KAuO2 (space group Cmcm), (100) surface, 4.3 Å film
functional: HSE06
theoretical direct band gap: 3.726 eV

sodium lithium telluride (NaLiTe) (space group Pnma)
functional: HSE06
theoretical direct band gap: 3.183 eV

potassium sodium mercury arsenide (K2Na2HgAs2) (space group R-3m), (11-20) surface plane, 8.0 Å thick film
functional: PBEsol
theoretical direct band gap: 0.420 eV

potassium thallium chloride (KTlCl4) (space group I41/a), (001) surface plane, 15.1 Å thick film
functional: HSE06
theoretical direct band gap: 3.979 eV

Hg2STe(110) (space group I-42d), 4.4 Å thick film
functional: PBEsol
theoretical direct band gap: 1.276 eV

SrZnAsF(100) (space group P4/nmm), 8.1 Å thick film
functional: HSE06
theoretical direct band gap: 1.639 eV

antifluorite Mg2C(110), 7.7 Å thick film
functional: PBEsol+D3(BJ)
theoretical direct band gap: 0.294 eV

baryte (BaSO4), (100) surface plane, 8.8 Å thick film
functional: HSE06
theoretical direct band gap: 6.230 eV

potassium silver gold sulfide (K2AgAuS2) (space group C2/m), (100) surface plane, 12.1 Å thick film
functional: HSE03
theoretical direct band gap: 2.723 eV

scandium zirconium tantalum oxide (ScZrTaO6) (space group P42nm)
functional: HISS+SOC
theoretical direct band gap: 5.868 eV
hole conductivity effective mass (directional harmonic mean): 1.797 m_e

Pb6Se5Te(10-10) (space group P-3m1), 11.3 Å thick film
functional: HSEsol
theoretical direct band gap: 1.166 eV

GaAl4P2As3 (space group I-4m2), (100) surface, 5.9 Å film
functional: r2SCAN
theoretical direct band gap: 0.798 eV

rubidium silver carbide (RbAgC2) (space group P4/mmm), (110) surface plane, 9.5 Å thick film
functional: HSE06
theoretical direct band gap: 3.630 eV

Sr2PtNiO6 (space group R-3), (11-20) surface, 5.6 Å film
functional: HSEsol
theoretical direct band gap: 1.243 eV

Pb3SnSe4 (space group C2/m), (010) surface, 4.3 Å film
functional: HSE06
theoretical direct band gap: 2.059 eV

barium copper bismuth selenide (BaCuBiSe3) (space group P21/m), (010) surface plane, 10.4 Å thick film
functional: N12
theoretical direct band gap: 0.934 eV

copper tin chloride (Cu2SnCl6) (space group R-3), atomically thin sheet, 1L
functional: HSE06+D3
theoretical direct band gap: 2.453 eV

Cd2HgSSe2 (space group Cmc21)
functional: MS1
theoretical direct band gap: 0.567 eV

magnesium zinc nitride (Mg2ZnN2) (space group I4/mmm)
functional: HSE03
theoretical direct band gap: 1.244 eV

Ag2GeS2Te (space group Imm2), (100) surface, 4.1 Å film
functional: HISS
theoretical direct band gap: 2.683 eV

barium calcium phosphide (BaCa2P2) (space group P-3m1), (10-11) surface plane, 7.2 Å thick film
functional: HSE06
theoretical direct band gap: 2.305 eV

Cs2GeI4(100) (space group I4/mmm), 5.8 Å thick film
functional: r2SCAN
theoretical direct band gap: 1.879 eV

Cd2Zn3S2Se3 (space group Imm2)
functional: HSE06
theoretical direct band gap: 1.967 eV

silver mercury indium sulfide (AgHg2InS4) (space group Cm), (010) surface plane, 8.2 Å thick film
functional: LDA
theoretical direct band gap: 1.288 eV

BaAlSiF(100) (space group P4/nmm), 8.4 Å thick film
functional: GW (G0W0 from r2SCAN)
theoretical direct band gap: 1.071 eV

lanthanum palladium oxide (La2Pd2O5) (space group P42/m), (110) surface plane, 9.4 Å thick film
functional: HSE06
theoretical direct band gap: 2.300 eV

Al2SiS(110) (space group I-42d), 11.7 Å thick film
functional: HISS
theoretical direct band gap: 1.473 eV

barium magnesium bismuth fluoride (BaMgBiF) (space group P4/nmm)
functional: PBEsol+D3
theoretical direct band gap: 1.120 eV
measured: band gap 0.9 eV (LaOAgS-type (1111) tetragonal, powder, diffuse reflectance)

zirconium titanium sulfide (Zr3TiS8) (space group R-3m), atomically thin sheet, 3-layer
functional: rev-vdW-DF2
theoretical direct band gap: 0.589 eV

InGaPSb(100) (space group Pmm2), 18.9 Å thick film
functional: rev-vdW-DF2
theoretical direct band gap: 0.254 eV

indium zirconium fluoride (In2ZrF6) (space group C2/m), (010) surface plane, 15.5 Å thick film
functional: LDA
theoretical direct band gap: 3.454 eV

MgSbSe2Br (space group C2/m)
functional: TASK
theoretical direct band gap: 2.474 eV